First-principles data

Fe$_{3}$Pt (Pm$\bar{3}$n), up-up-down spin configuration by HSE06 -> magnetic moment per atom 0.79 μB per atom; vs measured: Fe0.75Pt0.25 (Pm-3m): saturation moment per atom = 2.15 μB
EuCuTeF (P4/nmm) by B3PW91 -> calculated band gap 2.34 eV
B27 TiSi by PBEsol+DMFT -> largest screened d-shell local moment in the paramagnetic phase 0.105 μB, maximum equal-time d-shell moment 1.637 μB, effective mass enhancement 1.139
TiNb3Ga4 (Pmm2), +3% biaxial strain in the (001) plane, other dimensions held by PET-MAD-S 1.6 (machine-learned potential) -> strain energy per atom 28.33 meV per atom, average in-plane stress (σ$_{xx}$ + σ$_{yy}$)/2 (tensile > 0) 8.650 GPa
LaCoSn$_{6}$ (P4/mmm) by PBEsol -> density of states N(E) averaged over approximately E$_{F}$ ± 0.2 eV 0.800 states/eV per atom
ordered Ba$_{2.5}$Sr$_{0.5}$Ti$_{2}$O$_{7}$ (Amm2), 1.5 GPa by Hartree-Fock -> calculated min. direct gap 12.27 eV
ZnSc$_{2}$CSn (P4/mmm) by BEEF-vdW -> elastic stiffness c33 162.8 GPa, elastic stiffness c44 72.85 GPa, Poisson's ratio (Hill) 0.211, aggregate compressional wave velocity V$_{P}$ 5.878 km/s, isotropic aggregate V$_{S}$ 3.555 km/s, Debye temperature from elastic constants 450.4 K
SrPb5Se6 (C2/m) by PBEsol -> volume per atom 28.7 A^3/atom